Formula; Space group; Method; Volume per atom [Å³/atom]; expt.
Sc6HfZr6TaN16; R-3m, no. 166; r²SCAN; 12.3; -
CaRh3CuZn; P-6m2; r²SCAN; 16.4; -
Ca2CdO2Cl2; C2/m, no. 12; HSE06; 20.2; -
face-centered cubic Al; -; r²SCAN; 15.9; volume 16.41 Å³/atom (diffraction)
Ca2LuO2N; I4/mmm, no. 139; r²SCAN; 13.6; -
CuCmO2; R-3m; r2SCAN+U; 16.9; -
AcSn3; Pm-3m, no. 221; LDA; 27.7; -
WAs2; C2/m, no. 12; r2SCAN+rVV10; 16.9; -
GdLuO3; R-3, no. 148; r²SCAN; 14.4; -
ZrPd2; I4/mmm, no. 139; r²SCAN; 17.2; -
MgSb; Pbca, no. 61; r2SCAN+rVV10; 28.2; -
Sc3TaS7; R-3, no. 148; r²SCAN; 21.6; -
NiPd4O5; Ama2, no. 40; r2SCAN+U; 12.2; -
MnRuAl3; I4mm, no. 107; r²SCAN; 13.8; -
AlTi7N8; Fm-3m, no. 225; r²SCAN; 9.3; -
ordered AgIn0.5Ga0.5TeSe; P1, no. 1; r²SCAN; 29.3; -